{"formula": "ZrSeTe", "sg": "P3m1, No. 156", "case": "freestanding sheet, 1 layer", "xc": "r2SCAN+rVV10", "remark": "doubtful: the gap is so narrow that the bands may be crossed or inverted", "calculated smallest direct gap [eV]": 0.670}
{"formula": "V4Fe4BiSb3", "sg": "P-43m", "xc": "GGA-PBEsol", "formation energy [eV/atom]": -0.16}
{"formula": "CdPb3Se4", "sg": "Pm-3m, No. 221", "xc": "PET-OMAD-S (machine-learned potential)", "shear modulus (Hill average) [GPa]": 23.59, "Young's modulus (Hill average) [GPa]": 61.30, "highest zone-centre vibration of the computed cell [cm⁻¹]": 97.96, "Poisson's ratio (Hill average)": 0.299, "longitudinal speed of sound in a polycrystal [km/s]": 3.194, "transverse speed of sound in a polycrystal [km/s]": 1.710}
{"formula": "TiGe3O8", "sg": "Imm2", "xc": "GGA-PBE", "remark": "doubtful: it includes the strain energy of another functional's geometry", "energy of mixing from TiO2 and GeO2 in the I4/mmm structure [meV/atom]": 53.32}
{"formula": "wurtzite MgTe", "case": "(11-20) surface, 11.4 Å film", "xc": "PBE0@PBE", "ionization potential [eV]": 6.71}
{"formula": "GaAl3SbAs3", "sg": "Pm, No. 6", "xc": "PET-MAD-S 1.6 (machine-learned potential)", "shear modulus (Hill average) [GPa]": 36.06, "Young's modulus (Hill average) [GPa]": 90.91, "highest zone-centre vibration of the computed cell [cm⁻¹]": 366.8, "energy of mixing from GaAl3Sb4 and GaAl3As4 in the Pm structure [meV/atom]": 28.11, "Poisson's ratio (Hill average)": 0.261, "Vickers hardness (empirical estimate) [GPa]": 5.446}
{"formula": "wurtzite AlSb", "sg": "P63mc", "case": "(10-10) surface, 15.0 Å film", "xc": "LAK", "remark": "doubtful: it includes the strain energy of another functional's geometry", "surface energy [J/m2]": 0.60}
{"formula": "SnSSe", "sg": "P3m1", "case": "sheet, 2 layers", "xc": "PBE+D3(BJ)", "ionization potential [eV]": 5.95}
{"formula": "Al4GaP4Sb", "sg": "Cm, No. 8", "xc": "GFN1-xTB (tight binding)", "volume [Å³/atom]": 22.2}
{"formula": "PbCdS2", "sg": "R-3m, No. 166", "case": "Bi dopant on a Pb site (BiPb), 1 in 7", "xc": "GGA-PBEsol", "remark": "doubtful", "substitution energy [eV]": 1.01}
{"formula": "Cd2ZnSSe2", "sg": "I-4m2, No. 119", "case": "(100) surface, 8.4 Å film", "xc": "r²SCAN", "mean distance to the nearest neighbour [Å]": 2.460, "distance between the film's outermost nuclei [Å]": 6.665, "shortest distance between two atoms [Å]": 2.403}
{"formula": "Zr3Ti2Si3", "sg": "P63/mcm, No. 193", "case": "Hf dopant on a Ti site (HfTi), 1 in 8", "xc": "GGA-PBEsol", "density of states within about 0.4 eV of the Fermi level [states/eV per atom]": 0.574}
{"formula": "cubic Ag2O", "experimental value": "volume = 17.98 Å³/atom (diffraction)", "xc": "SevenNet-l3i5 (machine-learned potential)", "volume [Å³/atom]": 18.9}
{"formula": "CuInTe2", "sg": "I-42d, No. 122", "case": "(110) surface, 8.7 Å film", "xc": "DFT-LDA", "ionization potential [eV]": 4.85}
{"formula": "W2HfTiO8", "sg": "Cmm2", "xc": "GGA-PBE", "density [g/cm³]": 8.581, "mean distance to the nearest neighbour [Å]": 1.984, "lattice constant a [Å]": 6.859, "lattice constant b [Å]": 6.887, "lattice constant c [Å]": 5.916, "mean distance from Ti to its 6 nearest neighbours [Å]": 2.063}
{"formula": "SiO2", "sg": "Pna21, No. 33", "case": "(100) surface, 5.1 Å film", "experimental value": "SiO2 (amorphous): mean surface energy = 0.26 J/m² (296 K, total surface energy, anhydrous, heat of solution)", "xc": "Tersoff (force field)", "surface energy [J/m2]": 2.34}